DFT-HSE06 gives orthorhombic Co2HfWO8 in Amm2, no. 38 (remark: not the ground state) a theoretical VBM–CBM gap of 2.78 eV.
DFT-HSE06 gives trigonal ordered Sc0.5Al0.5N in P3m1, no. 156 a theoretical VBM–CBM gap of 4.35 eV.
DFT-PBE predicts that tetragonal Mg2TiCrO6 in P4/mmm, no. 123 has a theoretical VBM–CBM gap of 0.00 eV.
DFT-PBEsol predicts that tetragonal GaAl2F9 in P4/mmm, no. 123 (under uniaxial strain of -1.5% in the [110] direction) has a theoretical VBM–CBM gap of 4.99 eV.
TPSS gives tetragonal Y2VCrO6 in P4/mmm, no. 123 a theoretical VBM–CBM gap of 0.00 eV.
rev-vdW-DF2 gives orthorhombic AlBN2 in Amm2, no. 38 (pressure: 2 GPa) a theoretical VBM–CBM gap of 3.19 eV.
r2SCAN0 gives tetragonal HfSn3O6 in P4/mmm, no. 123 a theoretical VBM–CBM gap of 3.77 eV.
DFT-PBE predicts that a 2D slab of GeTe has a theoretical VBM–CBM gap of 0.86 eV.
GW (G0W0@PBE) predicts that rhombohedral GaAlPAs in R3m, no. 160 (+1% isotropic strain within the (11-20) plane) has a theoretical VBM–CBM gap of 1.76 eV.
DFT-HSE06 gives trigonal WMoSe2Te2 in P3m1, no. 156 (+3% isotropic strain within the (0001) plane) a theoretical VBM–CBM gap of 0.66 eV.
DFT (LDA) predicts that calcite (CaCO3) has a theoretical VBM–CBM gap of 5.04 eV.
PW91 gives monoclinic ZnSnO3 in C2/m, no. 12 (under uniaxial strain of -3% in the [001] direction) a theoretical VBM–CBM gap of 0.34 eV. In the lab, unstrained ZnSnO3 (R-3) shows an optical gap of 3.7 eV (at an unstated temperature, by optical absorption).
DFT-PBE gives MgSnAs2 in R3m (-1.5% uniaxial strain along [11-20]) a theoretical VBM–CBM gap of 0.00 eV.
HSE06@PBE gives rhombohedral MgZnHf2O6 in R3, no. 146 a theoretical VBM–CBM gap of 5.75 eV.
DFT (LDA) predicts that NbCoSi in P-62m (+1.12% shear strain between [0001] and [1-100]) has a theoretical VBM–CBM gap of 0.00 eV.
PBE0@PBE gives monoclinic ordered W0.5Mo0.5O3 in Pm, no. 6 a theoretical VBM–CBM gap of 3.64 eV.